- Pt6Cu5As [Immm]: SevenNet-0 (machine-learned potential) bulk elastic modulus 182 GPa
- TiCu2Ge [No. 123]: r²SCAN density of states within about 0.4 eV of the Fermi energy 0.547 states/eV per atom
- Mg2Fe3P [R-3m], Ru substituting for Fe, 1 in 12: LDA (remark: not the ground state) density of states within about 0.4 eV of the Fermi energy 0.836 states/eV per atom, spin polarization near the Fermi level -37.71 %, total spin magnetic moment of the cell 18.82 Bohr magnetons, largest atomic spin magnetic moment 1.806 Bohr magnetons
- USiSe [No. 139]: MS-B86bl density of states within about 0.2 eV of the Fermi energy 1.537 states/eV per atom, spin polarization near the Fermi level 67.95 %, largest atomic spin magnetic moment 1.631 Bohr magnetons
- ZrSn4S7Se3 [P3m1], I substituting for Se (site 1 of 3), 1 in 9: LDA calculated E_LUMO − E_HOMO 0.000 eV
- Mg5Bi(10-10) surface [No. 189], thickness t = 4.8 Å: PBEsol γ_surf 0.75 J/m^2
- NiTeS, atomically thin sheet: r²SCAN (remark: doubtful) electron work function 4.46 eV
- Al2InGaTe2Se2 [No. 6]: r²SCAN+D3(BJ) formation energy per atom -0.55 eV atom⁻¹
- Mg3Pb4Se7(1 1 0) surface [No. 12], thickness t = 8.0 Å: HSE06 calculated minimum vertical band gap 2.518 eV
- barium manganese fluoride [No. 36]: r²SCAN+rVV10 (remark: not the ground state) largest atomic spin magnetic moment 4.395 Bohr magnetons; vs observed: ordered moment 4.8 μB (for Mn, neutron diffraction)
- MoNiB2 [P21/m], neutral C interstitial, 32-atom cell, from the pure elements: HSE06 (remark: doubtful: it includes the strain energy of another functional's geometry) defect formation enthalpy ΔH_f 3.41 eV
- Ga3Al3P5Sb [No. 8], neutral P-site vacancy (V_P) (site 2 of 5), pure-element reservoirs, 36-atom supercell: r²SCAN (remark: doubtful: it includes the strain energy of another functional's geometry) defect formation enthalpy ΔH_f 4.44 eV
- RbNiBr3 [P63/mmc], (11-20) surface, 14.5 Å film: r²SCAN+rVV10 (remark: not the ground state) largest atomic spin magnetic moment 1.555 Bohr magnetons
- MgCd3S4 [No. 115]: HSE06 atomic volume 24.8 Å³ per atom
- La3InO [No. 166], Tl atom occupying an In lattice site (Tl_In), 1 out of 7: HISS density of states within about 0.4 eV of the Fermi energy 0.522 states/eV per atom
- TaRhCoZn [I-4m2], (100) surface, 6.0 Å film: r²SCAN average nearest-neighbour interatomic distance 2.540 Å, separation of the film's two opposite outermost atomic planes 4.375 Å, smallest interatomic separation 2.471 Å
- Zr2SSe3 [No. 31]: r²SCAN+D3(BJ) atomic volume 25.2 Å³ per atom
- Mo2IrCo [P4/mmm], (110) surface, 7.6 Å film: HSE06 density of states within about 0.2 eV of the Fermi energy 0.625 states/eV per atom
- MgYPt2(1 1 0) surface [No. 123], thickness t = 7.3 Å: HSE12+SOC (remark: doubtful: it includes the strain energy of another functional's geometry) γ_surf 1.12 J/m^2
- TaPd5Al4(1 0 1) surface [No. 123], thickness t = 8.7 Å: PBEsol electron work function 4.34 eV
- TiAu4(1 0 0) surface [No. 87], thickness t = 9.7 Å: r²SCAN electron work function 5.04 eV
- La2ScGe2 [P4/mbm], (100) surface, 11.2 Å film: HSE06 (remark: doubtful: it includes the strain energy of another functional's geometry) γ_surf 1.29 J/m^2
- ScBiSe3(0 1 0) surface [No. 11], thickness t = 7.9 Å: r²SCAN average nearest-neighbour interatomic distance 2.606 Å, separation of the film's two opposite outermost atomic planes 7.039 Å, smallest interatomic separation 2.547 Å
- Co2Ni2IrAl5 [No. 12]: PBEsol calculated bandgap energy 0.00 eV
- Fe2Pt9Au [No. 123], Al atom occupying a Pt lattice site (Al_Pt) (site 3 of 4), 1 out of 36: PBEsol+DMFT largest long-lived d-shell local moment in the paramagnetic state 2.938 Bohr magnetons, max. instantaneous d moment 3.073 Bohr magnetons
- Mo5S7SeTe2, I atom occupying a Te lattice site (I_Te) (site 2 of 2) in a sheet, 16.7% I doping: r²SCAN (remark: doubtful) CBM depth below vacuum 4.32 eV
- La3PSe2 [No. 12], neutral P self-interstitial (P_i), pure-element reservoirs, 36-atom supercell: r²SCAN defect formation enthalpy ΔH_f 1.58 eV
- rock-salt uranium arsenide(0 0 1) surface, thickness t = 17.1 Å: rVV10 magnetization M 1.20 μB/atom
- Tl4Cr2F2ICl5 [C2/m]: HSE06 (remark: doubtful: it includes the strain energy of another functional's geometry) Tl2CrFCl3–Tl2CrFI3 mixing energy (Immm endmembers as reference) 23.71 meV per atom
- NbAu2Ag(1 1 0) surface [No. 123], thickness t = 4.1 Å: r²SCAN electron work function 4.40 eV
- Sc3Rh [No. 62]: PET-OMat-S (machine-learned potential) G_H 23.27 GPa, VRH Young's modulus 62.94 GPa, ν_H 0.352, v_L (polycrystal) 4.724 km s⁻¹, S-wave velocity of the polycrystalline material 2.254 km s⁻¹, elastic Debye temperature θ_D 271.2 K
- Nb8Ir [No. 139]: PET-OMAD-S (machine-learned potential) formation energy per atom -0.16 eV atom⁻¹